In the lab, NbSe2 (P63/mmc) shows a work function of 5.9 eV. We ran rev-vdW-DF2 on a two-dimensional structure of 4Ha-NbSe$_2$ (2-layer stack) and found that its WF is 5.80 eV.
When a neutral Se interstitial in zinc-blende CdSe (F-43m) (32-atom cell, Cd-rich) is calculated with PBEsol, the ΔE$_f$ is 2.65 eV.
We ran PBEsol on a thin (110)-oriented layer of CZr (about 8 Å thick, with niobium in place of the outermost zirconium) and found that its computed E$_g$ is 0.00 eV.
Experimentally, CdO (Fm-3m) has a mean surface energy of 0.5 J/m² (rough surface enthalpy from heat of dissolution of powder, heat of solution calorimetry). When the (001) face of B1 CdO (11.9 Å thin film) is calculated with SevenNet-l3i5 (machine-learned potential), the γ$_{surf}$ is 0.52 J m-2.
When the (100) face of orthorhombic BrCs$_3$I$_2$ (Cmmm, no. 65) (12.6 Å thin film) is calculated with PBE0@PBE, the E$_{vac}$ − E$_{VBM}$ is 5.88 eV.
We ran PBEsol on a substitutional S impurity at the As site (next to 3 Al and 1 Ga) in monoclinic AlAsGaN (Pm, no. 6) (doped with 12.5% sulfur) and found that its a is 5.761 Å, its b-axis lattice constant is 3.571 Å, its unit-cell parameter c is 6.186 Å, its mean dopant–neighbour distance over the 4 closest atoms is 2.418 Å and its volume change per atom is -0.280 %.
We ran LDA on a substitutional Se impurity at the S site in galena (PbS) (1 out of 16) (remark: doubtful: it includes the strain energy of another functional's geometry) and found that its substitution energy is 0.25 eV.
When the (11-20) face of trigonal Al$_2$CaGe$_2$ (P-3m1, no. 164) (8.4 Å thin film) is calculated with PET-MAD-S 1.6 (machine-learned potential), the γ$_{surf}$ is 1.00 J m-2.
When a two-dimensional structure of S$_4$TaW is calculated with PBE, the DOS within ~0.4 eV of E$_F$ is 0.408 states/eV per atom.
In experiments on GeSe (orthorhombic layered, Pnma), the ionisation energy is 5.48 eV (XPS). When a two-dimensional structure of orthorhombic GeSe (2-layer stack) is calculated with PBEsol, the E$_{vac}$ − E$_{VBM}$ is 4.60 eV.
When the (110) surface of CoCu2 (I4/mmm) (5.2 Å film) is calculated with revPBE, the DOS within ~0.2 eV of E$_F$ is 0.869 states/eV per atom, the electron spin polarization in an energy window around E$_F$ is -66.29 % and the largest single-site spin moment (m$_{max}$) is 1.817 μ_B.
We ran PBE+D3 on the (100) face of orthorhombic Cd$_4$MgSSe$_4$ (Imm2, no. 44) (4.3 Å thin film) and found that its E$_{vac}$ − E$_{VBM}$ is 5.69 eV.
When the (11-20) face of hexagonal AuPt (P-6m2, no. 187) (12.5 Å thin film) is calculated with PBE, the WF is 5.17 eV.
When a substitutional Zn impurity at the Si site (next to 2 Co and 2 Ni) in orthorhombic CoNi$_2$Si$_6$ (Immm, no. 71) (1 out of 24) is calculated with PBEsol, the substitution energy is 0.57 eV.
We ran PBEsol on monoclinic Ga$_2$N$_5$Sc$_3$ (C2/m, no. 12) and found that its transverse wave speed c$_T$ in a polycrystalline solid is 4.916 km s⁻¹ and its elastic-constant Debye temperature T$_D$ is 740.4 K.
We ran PET-OMat-S (machine-learned potential) on orthorhombic Ag$_2$NiSn (Pmn2$_1$, no. 31) (remark: without LO-TO splitting) and found that its top zone-centre optical mode is 174 cm⁻¹.
When a neutral B vacancy defect in tetragonal BCaPt$_6$Zr (P4mm, no. 99) (36-atom supercell, referenced to the pure elements) is calculated with PET-MAD-S 1.6 (machine-learned potential), the ΔE$_f$ is 1.26 eV.
When cubic antiperovskite Ca$_3$OPb is calculated with PBEsol, the E$_{form}$ is -1.63 eV/atom.
We ran PBEsol on orthorhombic Th$_3$Tl$_5$ (Cmcm, no. 63) and found that its DOS within ~0.4 eV of E$_F$ is 0.621 states/eV per atom.
We ran PBE on the (10-10) surface of wurtzite AlN (P63mc) (10.8 Å film) and found that its nearest-neighbor distance averaged over all atoms is 1.853 Å, its extent of the slab's atomic coordinates along the surface normal is 8.974 Å and its shortest interatomic distance d$_{min}$ is 1.779 Å.
When the (11-20) surface of Li3LaCSe (P3m1) (8.1 Å film) is calculated with PBE, the γ$_{surf}$ is 0.48 J m-2.
When a two-dimensional structure of 2H-I$_2$Pb (P-3m1, no. 164) (2-layer stack) is calculated with LDA, the E$_{vac}$ − E$_{VBM}$ is 6.32 eV.
When a neutral Ag-on-Cs antisite in Cs2AgBiF6 (Fm-3m) (30-atom cell) is calculated with HSE06, the computed max. energy gap near E$_F$ is 3.985 eV and the computed energy gap between occupied and unoccupied states is 3.985 eV.
We ran PBEsol on a substitutional Cl impurity at the C site (site 3 of 3) in rhombohedral C$_3$Hf$_3$NZr (R3m, no. 160) (1 out of 12) and found that its substitution energy is 1.80 eV.